We ran LDA on BaAgBiSe3 in P21/m and found that its electron band mass is 0.27 m0.
When orthorhombic InYN2 in Pmn2_1 is calculated with LDA, the electron band mass is 0.27 m0.
When monoclinic BiRbCl3F in Cm is calculated with AM05 (remark: doubtful), the electron band mass is 0.83 m0.
When tetragonal MoTiY2O8 in I-4 is calculated with r²SCAN, the electron band mass is 2.92 m0.
We ran r2SCAN+D4 on orthorhombic Bi2O2Se in Immm and found that its electron band mass is 0.32 m0. In experiments on Bi2O2Se (I4/mmm), the electron mass is 0.37 m_e (along c).
When Li4AgI5 in R3m is calculated with vdW-DF-C09, the electron band mass is 0.34 m0.
When orthorhombic SnNa2Br4 in Cmmm is calculated with rev-vdW-DF2, the electron band mass is 0.53 m0.
When monoclinic SnCsFBr2 in P2_1/m is calculated with r2SCAN+SOC, the electron band mass is 0.55 m0.
We ran r²SCAN on cubic In4SbP3 in P-43m and found that its electron band mass is 0.04 m0.
When tetragonal AgRbCl2 in P4/nmm is calculated with LDA, the electron band mass is 0.33 m0.
When Cd3MgS2Se2 in R3m is calculated with r2SCAN+D3(BJ)-ATM, the electron band mass is 0.16 m0.
We ran r²SCAN on BaCaY4O8 in F-43m and found that its electron band mass is 0.47 m0.
When rhombohedral PtMgO3 in R3c is calculated with TASK, the electron band mass is 1.75 m0.
We ran WC on orthorhombic InNa2I3 in Immm (remark: doubtful) and found that its electron band mass is 0.36 m0.
When BeZn3TeS3 in R3m is calculated with HSE12, the electron band mass is 0.27 m0.
When tetragonal Cs2Sr2PBi in P4mm is calculated with mBJ, the electron band mass is 0.28 m0.
We ran r2SCAN+D3(BJ) on monoclinic AlBiCaO4 in C2/m and found that its electron band mass is 0.58 m0.
We ran r2SCAN+rVV10 on rhombohedral ZnPb3S3Te in R3m and found that its electron band mass is 0.44 m0.
We ran MGGAC on rhombohedral MgCaSe2 in R-3m and found that its electron band mass is 0.44 m0.
We ran PBEsol on rhombohedral RhGaF6 in R-3 and found that its electron band mass is 2.78 m0.
When cubic BiIrTi in F-43m is calculated with r²SCAN, the electron band mass is 0.20 m0.
We ran r2SCAN+D4 on AgAlSiTe4 in I-4 and found that its electron band mass is 0.46 m0.
We ran r²SCAN on NaSrSb in F-43m and found that its electron band mass is 0.67 m0.
When orthorhombic AlIn5P6 in Pmm2 is calculated with r²SCAN, the electron band mass is 0.11 m0.
We ran PBEsol on rhombohedral CdPb4Se2Te3 in R3m (remark: doubtful) and found that its electron band mass is 0.16 m0.
We ran PBEsol on CsIrO2 in P-3m1 and found that its electron band mass is 0.49 m0.
When rhombohedral BiZnAsSe in R3m is calculated with r²SCAN (remark: doubtful), the electron band mass is 0.15 m0.
When cubic AlAsO4 in F-43m is calculated with BLYP, the electron band mass is 0.50 m0.
We ran PBEsol on monoclinic In2TlNaCl4 in P2/m (remark: doubtful) and found that its electron band mass is 0.37 m0.
We ran PBEsol on cubic CdFrCl3 in Pm-3m and found that its electron band mass is 0.23 m0.
We ran r2SCAN+D3(BJ) on triclinic GaAgP2Se2S4 in P1 and found that its electron band mass is 0.31 m0.
When rhombohedral TlLiO in R-3m is calculated with r2SCAN+D3(BJ), the electron band mass is 0.76 m0.